Relaxed structures from a DFT study of interstitial H in NbO2 (I41/a)

They can include metastable forms and reference structures, such as a clean host or a free molecule. Learned potentials proposed many of the starting structures, and made any amorphous part.

A periodic cell (HNb64O128, charge -1), relaxed in r2SCAN with forces of up to 0.21 eV/Å left:
193
Lattice="6.8629 6.8629 8.9857 -6.8629 6.8629 8.9857 0 -13.7257 5.9905" pbc="T T T"
O -0.325 -4.777 2.824
Nb 1.542 1.709 2.829
O 0.367 -1.732 2.969
O -0.382 1.664 3.019
O -1.717 -0.221 4.41
O -1.731 -3.317 4.511
O 1.716 0.354 4.475
O 1.708 3.059 4.469
Nb -1.739 1.817 4.644
Nb 1.723 -1.57 4.656
Nb 1.834 -5.167 5.801
Nb -1.852 -1.732 5.801
O -0.183 -11.972 5.925
O 0.113 -8.539 5.922
O -0.18 1.71 5.925
O 0.178 -1.706 6.037
O -3.274 1.686 5.951
O 3.765 1.723 5.953
O -0.183 -5.273 6.071
Nb 1.833 1.718 6.159
Nb 1.685 -8.441 7.305
Nb -1.746 -5.021 7.294
Nb 1.735 -1.873 7.322
Nb -1.726 1.565 7.321
Nb 1.695 5.289 7.314
O 1.664 -10.459 7.541
O 1.717 -6.529 7.496
O 1.676 -3.801 7.468
O -1.687 -3.093 7.48
O -1.71 -0.353 7.491
O 1.721 0.169 7.519
O 1.698 3.264 7.543
O -1.748 -7.089 7.557
O -1.72 3.588 7.56
O -1.694 -10.18 7.672
Nb -5.158 5.292 7.655
Nb -5.01 1.712 8.812
Nb 1.551 1.702 8.824
Nb -1.565 5.167 8.828
Nb 4.999 5.17 8.768
Nb -1.569 -8.595 8.917
O -3.06 -5.159 8.934
O -0.408 -5.175 8.943
O -3.59 -1.707 8.923
O 0.37 -1.694 8.937
O 0.361 -8.571 9.006
O 3.534 -5.113 8.951
O 3.097 -1.759 9.006
O -3.083 1.683 9.003
O -0.38 1.709 9.009
O 3.596 1.69 8.977
O 0.368 5.148 9.009
O -3.61 5.171 9.014
O 3.068 5.173 8.98
Nb 1.555 -5.165 9.129
Nb -1.558 -1.712 9.14
Nb -5.124 -1.586 10.321
Nb 5.135 1.827 10.275
Nb -5.147 4.999 10.314
O 1.677 -6.699 10.443
O 1.622 -3.605 10.423
O -1.709 -3.258 10.441
O 5.138 -0.348 10.423
O -1.711 -0.16 10.433
O -1.736 3.798 10.447
O 5.042 3.761 10.406
O -1.714 6.553 10.447
O 1.693 7.021 10.435
O -1.752 -9.965 10.507
O -1.745 -7.219 10.513
O -5.081 -3.61 10.519
O 1.691 0.341 10.466
O -5.169 0.354 10.507
O 1.75 3.046 10.465
O -5.075 3.075 10.461
O 5.146 6.497 10.496
O -5.153 7.041 10.511
Nb 1.711 -8.733 10.639
Nb -1.726 -5.278 10.623
Nb 1.73 4.985 10.634
O 5.176 -3.007 10.742
Nb 1.701 -1.592 10.653
Nb -1.724 1.869 10.665
Nb 1.831 -5.15 11.8
Nb -5.308 -5.148 11.816
Nb -1.841 -1.699 11.806
Nb 1.835 8.556 11.814
O 0.15 -8.607 11.915
O 3.242 -8.551 11.943
O 3.808 1.611 11.913
O -0.155 1.727 11.937
O 0.172 5.121 11.908
O 3.265 5.134 11.939
O -3.793 -8.596 11.981
O -3.261 -5.155 12.015
O -0.192 -5.146 12.03
O 3.752 -5.079 11.994
O -3.765 -1.715 12.002
O 3.243 -1.694 11.966
O -3.256 1.75 11.967
O -3.79 5.164 11.957
O 3.758 8.538 11.992
O -3.28 8.604 11.997
O -0.186 8.595 12.032
O 0.172 -1.705 12.069
Nb 5.322 -1.37 12.099
Nb -5.29 1.736 12.13
Nb 5.297 5.082 12.115
Nb -1.86 5.193 12.096
Nb -1.867 -8.589 12.182
Nb 1.857 1.697 12.152
H 6.226 0.199 12.484
Nb -1.735 -4.967 13.31
Nb 1.729 -1.885 13.333
Nb -1.708 1.608 13.347
Nb 1.715 5.276 13.301
Nb -1.744 8.801 13.294
O 5.13 -6.965 13.439
O -5.129 0.156 13.397
O -5.115 3.275 13.44
O -1.746 6.755 13.441
O -1.726 -7.022 13.507
O -5.165 -6.509 13.466
O 1.697 -6.513 13.483
O -5.127 -3.796 13.455
O 1.69 -3.809 13.49
O -1.73 -3.041 13.508
O 5.136 -2.98 13.476
O -1.733 -0.315 13.484
O 1.759 0.161 13.525
Nb 5.275 1.498 13.486
O 1.75 3.254 13.523
O -1.706 3.647 13.484
O 1.701 7.198 13.496
O 1.725 9.913 13.5
Nb 5.124 -4.929 13.625
Nb -5.16 -1.861 13.628
O 4.685 -0.399 13.749
Nb -1.553 5.221 14.73
Nb 1.593 1.703 14.821
O -0.385 -5.148 14.945
O 3.579 -5.117 14.93
O -3.621 -1.704 14.944
O 3.668 1.725 14.947
O -0.385 8.568 14.92
O -3.098 -5.128 14.958
O 3.026 -1.889 15.04
O 0.353 -1.678 14.951
O -3.1 1.731 14.993
O -0.34 1.739 15.004
O -3.595 5.184 14.997
O 0.37 5.162 14.989
O 3.088 5.162 14.989
Nb 1.546 -5.158 15.138
Nb -5.025 -5.136 15.137
Nb -1.579 -1.666 15.145
Nb 1.551 8.568 15.137
Nb 4.953 -1.802 15.263
Nb 5.131 -5.306 16.288
O -1.725 3.849 16.285
O -1.706 -3.225 16.411
O 1.748 0.334 16.442
O 1.771 3.066 16.437
O 1.7 7.026 16.431
O 1.689 10.124 16.423
O -1.708 10.497 16.395
O 1.628 -3.623 16.453
O -1.715 -0.134 16.482
O -1.715 6.492 16.505
Nb -1.729 -5.23 16.63
Nb 1.721 4.993 16.633
Nb -1.727 8.417 16.581
Nb 1.688 -1.592 16.66
Nb -1.733 1.895 16.683
Nb -1.877 -1.654 17.83
O -0.121 1.772 17.911
O -3.805 -1.722 17.969
O 0.147 -1.748 18.043
O 3.238 -1.739 18.015
Nb -1.846 4.823 18.004
O 0.176 5.112 17.982
O -0.179 8.55 17.986
O 0.153 11.997 18.024
Nb 1.837 1.697 18.134
Nb 1.703 -1.875 19.32
Nb -1.724 1.824 19.299
O -1.724 -0.219 19.421
O -1.754 -3.005 19.506
O 1.731 0.163 19.522
O 0.358 -1.687 20.953
O -0.367 1.769 20.997
O 0.373 5.082 20.951
Nb -1.579 -1.617 21.09

A periodic cell (HNb64O128, atomic moments summing to 0.9 μB), relaxed in r2SCAN with forces of up to 0.14 eV/Å left:
193
Lattice="6.8629 6.8629 8.9857 -6.8629 6.8629 8.9857 0 -13.7257 5.9905" pbc="T T T"
Nb 1.549 1.687 2.745
O 0.374 -1.658 2.942
O -0.382 -5.176 2.958
O -0.365 1.69 3.013
O 1.702 3.105 4.286
O -1.658 -3.253 4.44
O -1.731 -0.153 4.431
O 1.701 0.449 4.522
Nb 1.691 -1.469 4.624
Nb -1.723 1.884 4.645
Nb 1.83 -5.089 5.77
Nb -1.866 -1.692 5.805
O -0.177 -11.962 5.934
O 0.202 -8.61 5.932
O -3.276 1.714 5.924
O 0.159 -1.635 6.042
O -0.184 1.803 5.995
O 3.737 1.777 6.024
Nb 1.831 2.122 6.001
O -0.169 -5.115 6.085
Nb 1.754 -8.488 7.309
Nb -1.746 -4.969 7.334
Nb 1.713 -1.822 7.302
Nb -1.746 1.606 7.318
Nb 1.731 5.111 7.314
O 1.729 -6.505 7.441
O 1.641 0.431 7.368
O -1.754 -7.032 7.5
O 1.739 -3.736 7.504
O -1.697 -3.036 7.496
O -1.732 -0.327 7.494
O -1.66 -10.117 7.573
O -1.743 3.621 7.553
Nb -5.151 5.263 7.628
O 1.695 3.093 7.739
Nb -1.54 -8.547 8.839
O 3.022 -1.268 8.817
Nb -5.028 1.679 8.818
Nb -1.561 5.172 8.83
Nb 5.018 5.163 8.805
O -0.392 -5.232 8.94
O -3.111 -5.118 8.949
O 0.391 -8.474 8.999
O 3.591 -5.155 9.003
O -3.596 -1.708 8.957
O 0.424 -1.621 8.987
Nb 1.554 1.406 9.011
O -3.094 1.703 9.014
O -0.367 1.718 8.979
O 3.604 1.697 8.972
O -3.607 5.146 9.003
O 3.09 5.118 9.007
O 0.369 5.152 9.013
Nb 1.539 -5.318 9.064
Nb -1.542 -1.678 9.121
H 3.526 -2.778 10.23
O 1.535 -3.794 10.275
Nb -5.147 -1.584 10.308
Nb 5.118 1.856 10.336
Nb -5.135 4.977 10.306
O -1.662 -3.245 10.372
O -5.11 7.023 10.432
O -1.721 -9.91 10.451
O -1.77 -7.193 10.463
O 1.713 -6.567 10.545
Nb 1.938 -1.857 10.544
O -1.663 -0.17 10.461
O 5.182 -0.227 10.472
O -5.142 0.349 10.506
O 1.731 2.954 10.465
O -5.123 3.054 10.492
O -1.747 3.812 10.464
O 5.146 3.783 10.483
O -1.723 6.529 10.476
O 5.138 6.53 10.495
O 1.737 6.945 10.544
Nb -1.776 -5.257 10.643
O 1.705 0.273 10.583
Nb -1.724 1.887 10.641
Nb 1.722 4.892 10.626
Nb 1.737 -8.67 10.697
Nb -5.304 -5.172 11.806
Nb -1.778 -1.722 11.819
O 0.129 -8.565 11.929
O 3.321 -8.523 11.931
O -0.182 -5.125 11.903
O 3.763 -5.037 11.867
O 0.297 -1.808 11.927
Nb 5.318 -1.704 11.859
O -3.26 1.707 11.941
O -0.172 1.755 11.937
O 0.163 5.078 11.918
O 3.262 5.081 11.931
Nb 1.845 8.528 11.865
O -3.789 -8.603 11.971
Nb 1.849 -4.996 12.028
O -3.71 -1.723 11.967
O -6.473 -1.607 12.019
O 3.778 1.675 11.986
O -3.789 5.182 11.967
O -3.281 8.574 12.011
O -0.194 8.59 12.047
O 3.775 8.599 11.986
O -3.273 -5.134 12.052
O 3.293 -1.464 12.139
Nb -5.311 1.731 12.131
Nb 5.294 5.165 12.126
Nb -1.843 -8.552 12.15
Nb 1.841 1.689 12.211
Nb -1.855 5.168 12.157
Nb -1.699 -4.988 13.302
Nb 1.759 -1.894 13.318
Nb -1.728 1.596 13.311
Nb 1.716 5.228 13.301
Nb -1.751 8.752 13.323
O 5.091 -7.006 13.433
O 1.728 -6.54 13.43
O -5.143 -3.779 13.425
O 5.101 -3.053 13.441
O -5.115 0.202 13.449
O -5.183 3.321 13.415
O -1.733 -7.012 13.533
O -5.143 -6.529 13.475
O -1.67 -3.055 13.505
O -1.64 -0.341 13.465
O 5.239 -0.334 13.53
O 1.638 0.145 13.534
O -1.738 3.622 13.54
O -1.737 6.71 13.526
O 1.694 7.161 13.506
O 1.714 9.905 13.51
Nb 5.133 -4.999 13.648
Nb -5.114 -1.849 13.608
Nb 5.164 1.59 13.648
O 1.706 3.232 13.602
O 1.703 -3.844 13.67
Nb -1.565 5.176 14.832
O -3.069 -5.101 14.95
O -3.573 -1.686 14.908
O 0.385 -1.741 14.919
Nb 1.536 1.67 14.876
O -0.383 8.562 14.938
O -0.367 -5.189 14.962
O 3.585 -5.162 14.954
O 3.102 -1.772 14.955
O -3.102 1.726 14.977
O -0.399 1.75 15.004
O 3.603 1.701 14.987
O 0.353 5.131 14.992
O 3.082 5.143 14.992
O -3.638 5.219 14.969
Nb -4.995 -5.145 15.072
Nb -1.544 -1.695 15.142
Nb 1.552 8.55 15.146
Nb 1.553 -5.267 15.209
Nb 5.038 -1.722 15.158
Nb 5.134 -5.267 16.301
O 1.689 -3.671 16.445
O -1.714 -3.245 16.428
O -1.722 -0.144 16.425
O 1.74 3.056 16.448
O -1.84 3.828 16.446
O 1.7 7.005 16.426
O 1.686 10.103 16.44
O -1.679 10.476 16.43
O -5.149 -3.598 16.494
O 1.73 0.296 16.469
O -1.693 6.509 16.491
Nb -1.729 -5.263 16.643
Nb 1.719 -1.643 16.623
Nb -1.761 1.881 16.633
Nb -1.71 8.432 16.635
Nb 1.698 4.984 16.655
Nb -1.837 -1.677 17.81
O -0.163 1.73 17.826
O 0.184 -1.752 18.026
O -3.769 -1.657 17.993
O 3.26 -1.744 17.979
O 0.131 5.118 17.964
O 0.17 12.012 18.029
Nb 1.813 1.712 18.148
O -0.183 8.593 18.051
Nb -1.952 5.059 18.166
Nb 1.737 -1.891 19.305
Nb -1.663 1.641 19.306
O -1.734 -3.048 19.482
O -1.633 -0.303 19.458
O 1.745 0.15 19.487
O 1.7 3.264 19.539
O -1.318 3.586 19.632
O 0.39 -1.708 20.93
Nb -1.56 -1.684 21.121
O -0.352 1.631 21.055

A periodic cell (HNb32O64, charge +1), relaxed in HSE06 with forces of up to 0.11 eV/Å left:
97
Lattice="-6.8629 -6.8629 -2.9952 -6.8629 6.8629 -2.9952 0 0 -11.981" pbc="T T T"
O -12.039 0.189 -16.409
O -7.064 -5.124 -14.982
O -10.628 -1.694 -14.95
O -7.038 1.74 -14.971
O -10.118 1.71 -14.936
Nb -8.719 -1.703 -14.78
Nb -5.127 -1.566 -13.658
Nb -8.559 1.868 -13.675
Nb -5.14 5.003 -13.633
O -5.14 0.347 -13.485
O -5.12 3.081 -13.464
O -5.162 -3.61 -13.421
O -8.593 -3.24 -13.431
O -8.596 -0.171 -13.414
O -12.072 0.333 -13.437
O -8.624 3.754 -13.436
Nb -12.026 -1.569 -13.293
Nb -1.855 -1.717 -12.15
Nb -5.316 -5.139 -12.116
Nb -8.399 -1.715 -12.135
O -6.506 -1.7 -11.972
O -3.763 -1.724 -11.966
O -10.477 -1.649 -11.964
H -10.074 0.547 -12.026
O -7.225 1.717 -11.981
O -6.523 5.129 -11.987
O -7.249 -5.127 -11.944
O -10.048 1.514 -11.923
O -3.267 1.696 -11.935
Nb -5.329 1.719 -11.817
Nb -8.431 5.142 -11.808
Nb -1.709 1.557 -10.63
O -8.633 3.58 -10.566
O -8.616 -3.078 -10.479
O -8.573 -0.302 -10.493
O -1.707 -0.344 -10.466
O -12.039 0.137 -10.453
O -5.152 0.197 -10.51
O -5.139 3.241 -10.505
O -5.168 -3.771 -10.447
Nb -5.136 -1.861 -10.309
Nb -8.558 1.6 -10.24
O -7.258 -5.127 -9.204
Nb -5.118 1.715 -9.164
O -10.609 -1.694 -8.971
O -6.673 -1.672 -9.023
O -3.617 -1.69 -9.023
O -10.122 1.717 -8.96
O -3.11 1.704 -8.992
O -7.048 1.74 -8.858
O -6.685 5.056 -8.932
Nb -8.715 -1.672 -8.786
Nb -5.37 -5.125 -8.748
Nb -5.136 -1.568 -7.659
Nb -8.628 1.873 -7.603
Nb -5.136 5.014 -7.643
O -8.497 -3.235 -7.512
O -1.73 -0.204 -7.488
O -12.029 0.326 -7.476
O -5.094 0.363 -7.458
O -5.053 3.069 -7.461
Nb -8.288 -5.281 -7.447
O -5.164 -3.558 -7.449
O -8.56 -0.167 -7.402
Nb -1.937 1.888 -7.441
O -8.597 3.771 -7.437
Nb -12.012 -1.565 -7.294
Nb -5.31 -5.145 -6.186
Nb -1.854 -1.738 -6.163
Nb -8.425 -1.714 -6.132
O -6.517 -1.689 -5.964
O -3.752 -1.719 -5.964
O -9.987 1.714 -5.972
O -6.521 5.136 -5.989
O -10.475 -1.722 -5.948
O -7.182 1.735 -5.95
O -3.063 1.723 -5.941
O -7.244 -5.155 -5.77
Nb -11.894 1.716 -5.789
Nb -5.297 1.723 -5.822
Nb -8.428 5.157 -5.796
O -5.153 -3.765 -4.482
O -8.6 -3.071 -4.469
O -8.581 -0.33 -4.489
O -1.626 -0.296 -4.548
O -5.11 0.208 -4.521
O -5.104 3.252 -4.536
O -8.592 3.62 -4.528
Nb -5.143 -1.87 -4.323
Nb -8.59 1.574 -4.307
Nb -8.617 -4.976 -4.239
Nb -4.952 1.727 -3.174
O -6.675 -1.695 -3.017
O -3.604 -1.68 -3.043
O -3.027 1.725 -3.026
O -6.683 5.102 -2.934
O -1.733 -0.179 -1.492

A periodic cell (HNb32O64, net moment 1 μB), relaxed in HSE06 with forces of up to 0.16 eV/Å left:
97
Lattice="-6.8629 -6.8629 -2.9952 -6.8629 6.8629 -2.9952 0 0 -11.981" pbc="T T T"
O -12.067 0.412 -16.523
O -10.713 -1.477 -15.171
O -7.036 -5.091 -14.999
Nb -12.177 1.417 -14.961
O -10.104 1.696 -14.95
O -7.053 1.697 -14.925
Nb -8.813 -1.806 -14.747
Nb -5.176 -1.889 -13.679
Nb -5.164 4.973 -13.701
H -10.26 -2.758 -13.551
Nb -8.581 1.855 -13.642
O -8.584 -0.253 -13.475
O -5.148 0.268 -13.533
O -5.165 3.082 -13.522
O -8.572 3.771 -13.488
Nb -11.819 -1.905 -13.406
O -11.979 0.283 -13.448
O -8.284 -3.299 -13.297
O -5.172 -3.821 -13.22
Nb -1.87 -1.694 -12.161
Nb -8.456 -1.714 -12.093
O -3.787 -1.694 -11.96
Nb -5.323 1.419 -12.015
O -7.225 1.627 -12.023
O -9.943 1.698 -11.991
O -3.258 1.72 -11.996
O -6.474 5.173 -11.997
O -7.189 -5.23 -11.901
O -6.513 -1.629 -11.938
O -10.447 -1.482 -11.782
Nb -11.847 1.702 -11.805
Nb -8.406 5.166 -11.841
O -5.314 2.994 -10.766
Nb -1.709 1.625 -10.675
O -8.553 3.622 -10.565
O -8.602 -3.084 -10.46
O -1.7 -0.296 -10.468
O -12.082 0.167 -10.507
O -5.15 0.383 -10.479
O -5.161 -3.78 -10.447
O -8.519 -0.306 -10.433
Nb -8.583 -5.008 -10.283
Nb -5.156 -1.898 -10.324
Nb -8.585 1.589 -10.296
O -7.058 -5.135 -9.013
O -10.64 -1.705 -8.992
O -6.675 -1.695 -9.009
O -3.617 -1.687 -9.03
O -10.114 1.704 -8.961
O -7.047 1.77 -8.97
O -3.14 1.805 -9.022
Nb -5.001 2.071 -9.028
O -6.599 5.052 -9.029
Nb -8.714 -1.695 -8.773
Nb -5.125 -1.511 -7.658
Nb -8.586 1.861 -7.658
Nb -5.139 5 -7.677
O -5.158 -3.622 -7.508
O -8.579 -3.238 -7.45
O -1.728 -0.186 -7.528
O -12.007 0.404 -7.451
O -5.136 0.392 -7.548
O -8.568 3.768 -7.483
Nb -12.039 -1.497 -7.369
O -8.608 -0.17 -7.413
O -5.133 3.061 -7.319
Nb -5.308 -5.161 -6.226
Nb -1.827 -1.719 -6.171
Nb -8.426 -1.712 -6.125
O -7.216 -5.139 -5.986
O -10.522 -1.69 -6.009
O -6.526 -1.703 -5.994
O -3.73 -1.728 -6.021
O -7.218 1.691 -5.994
O -3.252 1.687 -5.996
O -10.001 1.8 -5.956
O -6.501 5.137 -6.036
Nb -5.318 1.683 -5.772
Nb -8.463 5.145 -5.816
O -5.151 -3.797 -4.684
Nb -1.718 1.564 -4.654
O -8.661 -3.092 -4.515
O -8.594 -0.349 -4.463
O -1.664 -0.344 -4.52
O -5.15 0.149 -4.459
O -5.168 3.232 -4.488
O -8.548 3.622 -4.492
Nb -8.586 -5.005 -4.326
Nb -8.581 1.545 -4.302
Nb -5.175 -1.872 -4.25
Nb -4.998 1.707 -3.188
Nb -5.014 -4.793 -2.988
O -6.777 -1.789 -2.991
O -3.567 -1.725 -3.011
O -3.091 1.699 -2.994
O -6.699 5.207 -2.98
O -1.703 -0.171 -1.534

A periodic cell (HNb32O64, charge -1), relaxed in HSE06 with forces of up to 0.11 eV/Å left:
97
Lattice="-6.8629 -6.8629 -2.9952 -6.8629 6.8629 -2.9952 0 0 -11.981" pbc="T T T"
O -11.975 0.143 -16.423
O -6.961 -5.141 -15.008
O -10.102 1.641 -14.964
O -7.057 1.63 -14.983
Nb -8.721 -2.103 -14.908
O -10.605 -1.83 -14.946
Nb -8.567 -5.114 -13.668
Nb -8.565 1.849 -13.704
Nb -5.148 4.967 -13.653
Nb -5.143 -1.615 -13.649
O -8.589 -0.438 -13.507
O -12.025 0.295 -13.485
O -5.19 0.286 -13.487
O -5.104 3.066 -13.531
O -8.635 3.739 -13.539
O -5.088 -3.658 -13.45
Nb -12.011 -1.611 -13.288
O -8.543 -3.055 -13.224
Nb -5.283 -5.181 -12.152
Nb -1.877 -1.709 -12.151
O -7.161 1.969 -12.158
O -9.92 1.605 -12.061
O -7.187 -5.143 -11.963
O -6.503 -1.801 -11.968
O -10.504 -1.722 -11.963
O -3.79 -1.739 -11.977
O -3.309 1.694 -12.028
O -6.525 5.119 -12.005
Nb -8.402 -1.414 -11.868
Nb -8.434 5.159 -11.87
Nb -11.855 1.673 -11.808
Nb -5.252 1.703 -11.829
H -7.581 0.164 -11.53
O -5.115 -3.816 -10.477
O -8.561 -3.064 -10.456
O -1.714 -0.284 -10.532
O -11.989 0.145 -10.457
O -5.172 0.144 -10.536
Nb -8.485 1.504 -10.47
O -5.168 3.223 -10.502
O -8.584 3.58 -10.518
Nb -8.57 -5.001 -10.328
Nb -5.163 -1.894 -10.319
O -8.994 -0.429 -10.231
Nb -5.003 1.672 -9.185
O -7.031 -5.16 -9.022
O -6.713 -1.731 -9.017
O -3.624 -1.744 -9.026
O -7.035 1.595 -8.968
O -10.056 1.712 -9.032
O -3.103 1.718 -8.972
O -10.7 -1.89 -8.928
O -6.686 5.12 -8.946
Nb -8.794 -1.808 -8.737
Nb -5.153 -1.605 -7.68
Nb -8.588 1.838 -7.744
Nb -5.162 4.949 -7.649
O -5.12 -3.65 -7.475
O -8.592 -0.225 -7.487
O -1.704 -0.192 -7.535
O -11.982 0.288 -7.519
O -5.116 0.29 -7.482
O -5.177 3.04 -7.506
O -8.557 3.729 -7.513
O -8.558 -3.301 -7.37
Nb -12.027 -1.613 -7.304
Nb -5.275 -5.184 -6.165
Nb -8.411 -1.72 -6.153
Nb -1.856 -1.745 -6.218
O -9.917 1.672 -6.053
O -7.168 -5.18 -5.985
O -10.488 -1.736 -5.979
O -6.501 -1.745 -5.993
O -3.751 -1.743 -5.992
O -7.22 1.662 -6.031
O -3.242 1.721 -6.023
O -6.533 5.126 -6.003
Nb -11.865 1.668 -5.812
Nb -5.298 1.672 -5.832
Nb -8.441 5.114 -5.808
Nb -1.705 1.536 -4.666
O -8.589 -3.08 -4.623
O -5.098 -3.807 -4.523
O -1.718 -0.352 -4.499
O -5.159 0.133 -4.547
O -5.212 3.191 -4.511
O -8.579 3.585 -4.476
O -8.59 -0.424 -4.426
Nb -8.587 1.495 -4.379
Nb -8.564 -5.038 -4.254
Nb -5.139 -1.905 -4.327
Nb -4.991 1.663 -3.185
O -6.674 -1.828 -3.002
O -3.61 -1.745 -3.038
O -3.105 1.663 -2.989
O -6.685 5.096 -2.952
O -1.699 -0.202 -1.495

A periodic cell (HNb32O64, charge +1), relaxed in DD-RSH-CAM with forces of up to 0.15 eV/Å left:
97
Lattice="-6.8629 -6.8629 -2.9952 -6.8629 6.8629 -2.9952 0 0 -11.981" pbc="T T T"
O -12.035 0.195 -16.407
O -7.068 -5.126 -14.985
O -7.042 1.736 -14.975
O -10.624 -1.697 -14.947
O -10.112 1.712 -14.931
Nb -8.717 -1.704 -14.781
Nb -5.128 -1.567 -13.656
Nb -8.553 1.864 -13.676
Nb -5.143 5.006 -13.63
O -5.137 0.343 -13.487
O -5.123 3.085 -13.464
O -5.163 -3.615 -13.419
O -8.589 -3.235 -13.428
O -8.598 -0.176 -13.41
O -12.068 0.327 -13.435
O -8.619 3.746 -13.437
Nb -12.027 -1.571 -13.293
Nb -5.309 -5.138 -12.114
Nb -8.403 -1.715 -12.132
Nb -1.854 -1.718 -12.148
O -10.485 -1.652 -11.96
O -6.512 -1.698 -11.972
O -3.759 -1.726 -11.966
H -10.07 0.562 -12.024
O -7.214 1.714 -11.982
O -6.529 5.133 -11.986
O -7.241 -5.13 -11.946
O -10.046 1.52 -11.921
O -3.258 1.701 -11.942
Nb -5.32 1.719 -11.815
Nb -8.435 5.139 -11.811
Nb -1.708 1.56 -10.628
O -8.624 3.584 -10.567
O -8.612 -3.083 -10.481
O -8.574 -0.297 -10.493
O -1.711 -0.337 -10.466
O -12.041 0.143 -10.45
O -5.148 0.202 -10.51
O -5.143 3.236 -10.504
O -5.172 -3.764 -10.446
Nb -5.138 -1.857 -10.31
Nb -8.554 1.603 -10.242
O -7.257 -5.129 -9.198
Nb -5.118 1.715 -9.16
O -10.605 -1.695 -8.97
O -6.668 -1.673 -9.024
O -3.623 -1.697 -9.024
O -10.116 1.72 -8.964
O -3.109 1.709 -8.985
O -7.049 1.736 -8.86
O -6.682 5.064 -8.928
Nb -8.713 -1.673 -8.788
Nb -5.37 -5.126 -8.749
Nb -5.137 -1.572 -7.656
Nb -8.626 1.868 -7.605
Nb -5.139 5.018 -7.639
Nb -8.302 -5.281 -7.451
O -8.498 -3.228 -7.511
O -1.731 -0.213 -7.489
O -12.028 0.32 -7.475
O -5.099 0.358 -7.458
O -5.067 3.075 -7.46
O -5.171 -3.562 -7.449
O -8.563 -0.173 -7.399
Nb -1.924 1.886 -7.444
O -8.594 3.763 -7.437
Nb -12.012 -1.568 -7.295
Nb -5.307 -5.145 -6.184
Nb -1.851 -1.739 -6.16
Nb -8.429 -1.713 -6.129
O -6.524 -1.689 -5.962
O -3.747 -1.723 -5.965
O -9.992 1.716 -5.975
O -3.059 1.727 -5.955
O -6.528 5.14 -5.987
O -10.482 -1.724 -5.944
O -7.18 1.733 -5.948
O -7.247 -5.157 -5.781
Nb -11.896 1.716 -5.79
Nb -5.3 1.724 -5.824
Nb -8.433 5.152 -5.797
O -5.155 -3.759 -4.481
O -8.599 -3.077 -4.466
O -8.584 -0.326 -4.487
O -1.631 -0.291 -4.548
O -5.108 0.215 -4.524
O -5.108 3.247 -4.54
O -8.59 3.623 -4.528
Nb -5.145 -1.866 -4.325
Nb -8.591 1.575 -4.309
Nb -8.611 -4.981 -4.245
Nb -4.956 1.728 -3.173
O -6.67 -1.695 -3.018
O -3.61 -1.685 -3.045
O -3.033 1.727 -3.03
O -6.679 5.106 -2.932
O -1.735 -0.187 -1.495

A periodic cell (HNb32O64, net moment 1 μB), relaxed in DD-RSH-CAM with forces of up to 0.14 eV/Å left:
97
Lattice="-6.8629 -6.8629 -2.9952 -6.8629 6.8629 -2.9952 0 0 -11.981" pbc="T T T"
O -12.064 0.422 -16.51
O -10.711 -1.5 -15.177
O -7.04 -5.09 -15
Nb -12.175 1.432 -14.96
O -10.095 1.7 -14.952
O -7.058 1.699 -14.921
Nb -8.807 -1.799 -14.751
Nb -5.175 -1.88 -13.677
Nb -5.165 4.965 -13.698
Nb -8.58 1.856 -13.64
H -10.272 -2.746 -13.528
O -8.589 -0.258 -13.471
O -11.974 0.296 -13.458
O -5.151 0.277 -13.523
O -5.166 3.084 -13.532
O -8.573 3.766 -13.489
Nb -11.823 -1.899 -13.411
O -8.306 -3.298 -13.304
O -5.168 -3.816 -13.231
Nb -1.865 -1.692 -12.162
Nb -8.464 -1.716 -12.093
O -3.781 -1.697 -11.96
Nb -5.323 1.431 -12.01
O -7.222 1.631 -12.025
O -9.948 1.703 -11.99
O -3.25 1.72 -12.001
O -6.481 5.167 -11.999
O -7.183 -5.222 -11.901
O -6.522 -1.643 -11.941
O -10.457 -1.495 -11.767
Nb -11.848 1.704 -11.802
Nb -8.41 5.165 -11.842
O -5.303 2.995 -10.76
Nb -1.707 1.623 -10.678
O -8.55 3.627 -10.564
O -8.602 -3.092 -10.459
O -1.7 -0.294 -10.467
O -12.075 0.174 -10.503
O -5.154 0.386 -10.491
O -5.159 -3.773 -10.441
O -8.523 -0.3 -10.436
Nb -8.579 -5.013 -10.285
Nb -5.157 -1.9 -10.329
Nb -8.587 1.59 -10.298
O -7.061 -5.137 -9.013
O -10.636 -1.707 -8.986
O -6.672 -1.697 -9.016
O -3.625 -1.69 -9.03
O -10.107 1.705 -8.956
O -7.053 1.771 -8.973
O -3.147 1.802 -9.023
Nb -5 2.061 -9.028
O -6.589 5.058 -9.015
Nb -8.709 -1.695 -8.777
Nb -5.128 -1.515 -7.659
Nb -8.583 1.857 -7.657
Nb -5.143 5.005 -7.667
O -5.159 -3.628 -7.503
O -8.58 -3.233 -7.451
O -1.721 -0.192 -7.532
O -5.138 0.381 -7.55
O -8.569 3.764 -7.485
Nb -12.038 -1.5 -7.371
O -8.607 -0.175 -7.413
O -12.008 0.396 -7.446
O -5.134 3.06 -7.326
Nb -5.302 -5.159 -6.22
Nb -1.827 -1.719 -6.17
Nb -8.429 -1.712 -6.126
O -7.209 -5.142 -5.991
O -10.53 -1.693 -6.003
O -6.534 -1.704 -5.993
O -3.723 -1.727 -6.032
O -7.21 1.691 -5.994
O -3.245 1.685 -6
O -10.004 1.802 -5.956
O -6.502 5.139 -6.033
Nb -5.312 1.683 -5.776
Nb -8.47 5.145 -5.819
O -5.15 -3.797 -4.674
Nb -1.717 1.565 -4.652
O -8.652 -3.096 -4.515
O -8.593 -0.34 -4.466
O -1.669 -0.34 -4.522
O -5.15 0.15 -4.46
O -5.168 3.224 -4.489
O -8.547 3.629 -4.496
Nb -8.583 -5.008 -4.331
Nb -8.576 1.55 -4.302
Nb -5.179 -1.867 -4.248
Nb -5 1.705 -3.19
Nb -5.012 -4.799 -2.986
O -6.773 -1.789 -2.989
O -3.572 -1.728 -3.013
O -3.096 1.7 -2.997
O -6.694 5.204 -2.977
O -1.702 -0.176 -1.539
